Calculated properties

Calculations on antifluorite K2O [Fm-3m] with DFT-PBEsol yield an E_form of -1.1 eV/atom. In experiments on it, the formation enthalpy is -363.2 kJ/mol (antifluorite, 298 K).
Calculations on KPb2Cl5 [P21/c, #14] with r²SCAN, corrected for spin-orbit coupling (remark: it relaxed far from the starting structure) yield an E_form of -1.5 eV/atom.
Calculations on YMnO3 [P63cm, #185] with DFT (r2SCAN) yield an E_form of -3.0 eV/atom.
Calculations on Ba3Dy2P4S16 [Pbcn, #60] with BEEF-vdW yield an E_form of -1.2 eV/atom.
Calculations on rocksalt HfN [Fm-3m, #225] with vdW-DF-cx yield an E_form of -1.9 eV/atom. Experimentally, HfN (Fm-3m) has a formation enthalpy of -369.2 kJ/mol (298.15 K).
With BEEF-vdW, we obtain for delta-NbNi3 an E_form of -0.3 eV/atom. As measured, it has a formation enthalpy of -130 kJ/mol (give or take 0.049, by calorimetry).
With HSE06+D3, we obtain for Ba3Ho2P4S16 [Pbcn, #60] an E_form of -1.4 eV/atom.
With DFT-PBE, we obtain for Heusler-type Mn3Si an E_form of -0.3 eV/atom. Experiment gives Mn3Si (Fm-3m) a formation enthalpy of -114 kJ/mol (298 K).
With r²SCAN0, we obtain for YbAs [Fm-3m] an E_form of -1.1 eV/atom. Experiment gives it a formation enthalpy of -61.8 kcal/mol (NaCl structure).
Calculations on Cs2CrO4 [Pnma, #62] with revTPSS yield an E_form of -2.0 eV/atom. Experiment gives it a formation enthalpy of -2.116 eV/atom (298 K).
With LAK, we obtain for PbCu2O2 [C2/c, #15] an E_form of -0.9 eV/atom.
With rev-vdW-DF2, we obtain for CrB-type HfPt an E_form of -1.1 eV/atom. Experimentally, it has a formation enthalpy of -226 kJ/mol (experimental value quoted from Gachon et al.).
With HSE06+D3, we obtain for Tl6SeI4 [P4/mnc] an E_form of -0.6 eV/atom. As measured, it has a formation enthalpy of -609.7 kJ/mol (298 K, EMF).
With HSE06+D3, we obtain for Cs2ZnGe3Se8 [P212121, #19] an E_form of -0.8 eV/atom.
Calculations on Ca10Ge16B6O51 [Pba2, #32] with r²SCAN+D3 yield an E_form of -2.5 eV/atom.
With LAK, we obtain for MgCr2O4 [Fd-3m, #227] an E_form of -2.7 eV/atom. Measurements on MgCr2O4 (Fd-3m) find a formation enthalpy of -426.3 kcal/mol, or -2.641 eV/atom (298 K).